Compound & Space group & Case & Theory & Remark & Result & experiment \\
\hline
ordered Li$_9$Si$_{1.5}$Ge$_{2.5}$ & P3m1 & - & PBEsol & - & density of states N(E) averaged over approximately E$_F$ ± 0.4 eV 0.204 states/eV per atom & - \\
kesterite copper zinc tin sulfide & - & uniaxially strained by +1.6% along [001], zero transverse strain & PBE & - & strain energy 1.293 meV per atom; σ (uniaxial, tension positive) 1.423 GPa & - \\
barium iron tantalate & P4/mmm & [001], [110] shear strain component = +4.5% & LDA+U & - & magnetization M 0.49 μB per atom & - \\
Ti$_3$C$_2$ MXene & P6$_3$/mmc & - & PBE & - & ΔH$_f$ -0.76 eV/atom & - \\
ordered HgS$_{0.5}$Se$_{0.5}$ & P4/mmm & - & SevenNet-0 (machine-learned potential) & without LO-TO splitting & highest phonon wavenumber at q = 0 (without LO–TO splitting) 174 cm^-1 & - \\
TiMo$_2$VS$_8$ (titanium molybdenum vanadium sulfide) & P$\bar{6}$m2 & - & PBE+D3(BJ) & - & volume 17.3 A^3/atom & - \\
ordered BaZr$_{0.5}$Ti$_{0.5}$O$_3$ & Imm2 & constrained to the Pb$_2$ZrTiO$_6$ lattice & HSEsol & - & calculated energy gap 3.70 eV & unstrained BaZr0.5Ti0.5O3 (alloy, Pm-3m): band gap 3.3 eV (diffuse reflectance) \\
NaLiNbSe$_2$ (sodium lithium niobium selenide) & P3m1 & - & r2SCAN & - & density of states N(E) averaged over approximately E$_F$ ± 0.2 eV 0.455 states/eV per atom & - \\
ordered In$_{0.75}$Ga$_{0.25}$P & R3m & - & revTPSS & doubtful: it includes the strain energy of another functional's geometry & ΔH$_f$ -0.18 eV/atom & - \\
K2SnF6 & Fm-3m & - & HSE06@PBE & - & calculated lowest direct bandgap 7.927 eV & - \\
rock-salt strontia & Fm$\bar{3}$m & +1% axial strain in the [001] direction & SCAN & - & strain energy 0.736 meV per atom; σ (uniaxial, tension positive) 1.569 GPa & - \\
Co₂HoS₄ & P4/nbm & - & PBE & - & lattice constant a 6.871 Å; cell length c 5.542 Å & - \\
GeSi$_6$C$_7$ & R3m & +1% axial strain in the [11$\bar{2}$0] direction & GFN1-xTB (tight binding) & - & electron band mass 0.52 mₑ & - \\
Tl$_3$Cu$_5$O$_4$ (thallium copper oxide) & C2 & - & r2SCAN & - & calculated energy gap 1.05 eV & - \\
MnFe2Pt2Ni7 & Pmmm & +2% uniaxial strain along [001] & revPBE & - & magnetization M 1.22 μB per atom & - \\
tantalum(V) oxide & Cmmm & under biaxial strain of +1.6% in the (001) plane & PBEsol & - & strain energy 12.38 meV per atom; half-trace of the in-plane stress tensor (compression negative) 8.650 GPa & - \\
vacancy-ordered double perovskite rubidium hexachlorostannate(IV) & - & -1.5% axial strain in the [110] direction & AM05 & - & strain energy 0.372 meV per atom; σ (uniaxial, tension positive) -0.260 GPa & - \\
RuFeBr$_6$ (ruthenium iron bromide) & - & atomically thin sheet, biaxially strained in plane by +0.8% & PET-OMat-S (machine-learned potential) & - & strain energy 1.113 meV per atom; average in-plane stress σ$_{2D}$ (+ tensile, − compressive) -0.358 N/m & - \\
Fe$_3$AlC (iron aluminum carbide) & Pm$\bar{3}$m & constrained to the Ti$_3$AlC lattice & PET-OMat-S (machine-learned potential) & - & lowest optical phonon frequency at Γ (imaginary shown as negative) 71.83 cm^-1 & - \\
ordered InGa$_{0.5}$Al$_{0.5}$O$_3$ & Cm & - & PBE & - & volume 11.8 A^3/atom & - \\
intermetallic FePtPdNi & Pmmm & under biaxial strain of +1% in the (001) plane & PBE & - & volume 13.8 A^3/atom & - \\
PbZnI4 & P3m1 & - & PBEsol & - & electron band mass 0.45 mₑ & - \\
PbHfO$_2$S & P4/mmm & constrained to the BaHfO$_2$S lattice & PBEsol & - & calculated energy gap 1.37 eV & - \\
intermetallic NiAg & R$\bar{3}$m & - & SevenNet-l3i5 (machine-learned potential) & - & lowest optical phonon frequency at Γ (imaginary shown as negative) 101.0 cm^-1 & - \\